Simulation summary

Y6C3N2 (space group #12); r²SCAN+rVV10; atomic volume 18 Å^3/atom
YVCo3 (space group #119); r2SCAN; atomic volume 15 Å^3/atom
Fe3AlO6 (space group #206); r²SCAN+U; atomic volume 10 Å^3/atom
chalcopyrite magnesium silicon phosphide; HSE06; atomic volume 21 Å^3/atom; vs measured: volume 20.65 Å³/atom (diffraction)
LiYO2 (space group #62); r2SCAN; atomic volume 12 Å^3/atom; vs measured: LiYO2 (P21/c): volume 12.87 Å³/atom (diffraction)
alpha-boron suboxide; r2SCAN; atomic volume 7 Å^3/atom; vs measured: volume 7.37 Å³/atom (diffraction)
B5C36N5 (space group #1); r2SCAN; atomic volume 9 Å^3/atom
beryllium phosphide (Be3P2) (space group #113); r2SCAN; atomic volume 13 Å^3/atom
WB6 (space group #2); r2SCAN; atomic volume 8 Å^3/atom
Ga(HF2)F2 (space group Immm); r²SCAN+rVV10; atomic volume 11 Å^3/atom
Sc2TiMn (space group #225); r2SCAN; atomic volume 20 Å^3/atom
MgHfPt2Sb2 (space group #31); r²SCAN+rVV10; atomic volume 20 Å^3/atom
InRuO3 (space group #155); r2SCAN; atomic volume 12 Å^3/atom
LiAg4Fe3F14 (space group #166); r2SCAN; atomic volume 13 Å^3/atom
NiPd7 (space group #225); r2SCAN; atomic volume 15 Å^3/atom
molybdenum trifluoride (MoF3) (space group #167); r²SCAN+U; atomic volume 14 Å^3/atom; vs measured: volume 14.10 Å³/atom (diffraction)
ZnFe2GeN4 (space group #166); r2SCAN; atomic volume 10 Å^3/atom
Mn4Ni2PdCu9 (space group #123); r2SCAN; atomic volume 12 Å^3/atom
NaCo2Se2 (space group #139); PBEsol; atomic volume 17 Å^3/atom
Mg2(CH2O2N)(BO3) (space group Ama2); r2SCAN; atomic volume 13 Å^3/atom
Sr5P2O2 (space group #123); r2SCAN; atomic volume 26 Å^3/atom
MgZn2GaN3 (space group #8); r2SCAN; atomic volume 12 Å^3/atom
ThFeCH (space group #47); r2SCAN; atomic volume 13 Å^3/atom
Ti2VSiP5 (space group #129); r²SCAN+rVV10; atomic volume 13 Å^3/atom